DFT results

According to DFT (r2SCAN), PdRb₂Br₆ (Fm-3m, #225) (fixed Rb₂PdCl₆ cell) has an average nearest-neighbor distance of 2.695 Å and an average distance from the Br site to the atoms in its nearest-neighbour shell of 2.461 Å.

At the SevenNet-0+D3(BJ) (machine-learned potential) level, SnHfZn₂O₆ (R3, #146) shows a volume of 11.7 Å³ per atom.

According to hybrid DFT (HSE06), wurtzite BeS has an ω_max(Γ) of the simulation cell of 616.9 cm⁻¹.

At the DFT-PBEsol level, GeSi₃O₈ (Cmmm, #65) (remark: without LO-TO splitting) shows a highest phonon wavenumber at q = 0 (without LO–TO splitting) of 899 cm⁻¹.

According to r2SCAN+SOC, GaIn₃P₄ (P-4m2, #115) has a volume of 24.3 Å³ per atom.

At the hybrid DFT (HSE06) level, HfAgCu4 (F-43m) shows a calculated band-gap energy of 0.00 eV.

At the r2SCAN-L level, CsKGa2S4 (I422) shows a m_h* (harmonic average over directions) of 0.836 m_e.

At the DFT-PBEsol level, Zr₂NbC (Cmcm, #63) shows a wavenumber of the lowest-lying optical phonon at the Brillouin zone centre (negative if imaginary) of 52.62 cm⁻¹.

At the hybrid DFT (HSE06) level, GaSbNP (P3m1, #156) shows a wavenumber of the lowest-lying optical phonon at the Brillouin zone centre (negative if imaginary) of 39.29 cm⁻¹.

At the DFT (r2SCAN) level, AlZnMgCa (F-43m, #216) (at p = 4.5 GPa) shows an a of 6.772 Å, a crystal density of 3.352 g cm⁻³, an average nearest-neighbor distance of 2.932 Å, a minimum distance from Zn to its nearest neighbors of 2.932 Å, a distance from Zn to its farthest first-shell neighbor of 2.932 Å and a volume strain ε_V of -7.926 %.

Experiment gives unstrained BiLa2O2 (I4/mmm) a = 4.084 Å (powder). At the DFT (r2SCAN) level, anti-ThCr2Si2-type BiLa₂O₂ (-1.6% (001) biaxial strain) shows an a of 4.013 Å, a lattice parameter c of 14.42 Å, a crystal density of 7.419 g cm⁻³, an average nearest-neighbor distance of 2.627 Å, a minimum distance from La to its nearest neighbors of 2.361 Å and a distance from La to its farthest first-shell neighbor of 2.361 Å.

At the MS0 level, Co4Ni (Immm) (+2.4% biaxial strain in the (100) plane, other dimensions held) shows a net spin moment of 1.57 Bohr magnetons per atom.

According to DFT-PBEsol, wurtzite ZnS (P63mc) (+2.25% uniaxial strain along [1-100], other dimensions held) has a strain energy E_s of 3.390 meV atom⁻¹ and a uniaxial stress (tension positive) of 2.738 GPa.

At the MS1 level, C15 TiCo2 (Fd-3m) shows a density of electronic states g(E) within roughly 0.2 eV on either side of the Fermi level of 1.335 states/eV per atom.

At the Stillinger-Weber (force field) level, Zn₂Hg₃Se₅ (R3m, #160) (remark: without LO-TO splitting) shows a highest phonon wavenumber at q = 0 (without LO–TO splitting) of 319 cm⁻¹.

According to r2SCAN+rVV10, Pd₃Mo (Pmm2, #25) has a volume of 14.7 Å³ per atom.

According to DFT-PBEsol, Al₃InAs₄ (Pmm2, #25) (remark: doubtful) has a mean electronic dielectric constant ε_∞ of 10.53 and a mean long-wavelength refractive index of 3.245.

At the HSE12s level, InSc₂Ag (Pmmm, #47) shows a volume of 21.5 Å³ per atom.

At the DFT-PBEsol level, VS (P-6m2, #187) shows a basal-plane ρλ of 11.12 10⁻¹⁶ Ω m² and a c-axis resistivity scaling figure of merit (ρ_0λ) of 6.615 10⁻¹⁶ Ω m².

At the hybrid DFT (HSE06) level, Li3P (Pm-3n) shows a calculated band-gap energy of 1.76 eV.

At the rVV10 level, PtHf₂S₃Se₃ (P3m1, #156) (remark: without LO-TO splitting) shows a highest phonon wavenumber at q = 0 (without LO–TO splitting) of 309 cm⁻¹.

According to hybrid DFT (HSE06), Cu₄YIn (F-43m, #216) has a volume of 15.8 Å³ per atom.

According to DFT (r2SCAN), AgCuSrBa (F-43m, #216) (fixed BaSrPdAg cell) has an average nearest-neighbor distance of 3.370 Å and a ⟨d⟩ from the Cu site to its 8 NNs of 3.370 Å.

At the hybrid DFT (HSE06) level, Sc₄O₂SbTe (P-6m2, #187) shows a calculated band-gap energy of 0.00 eV.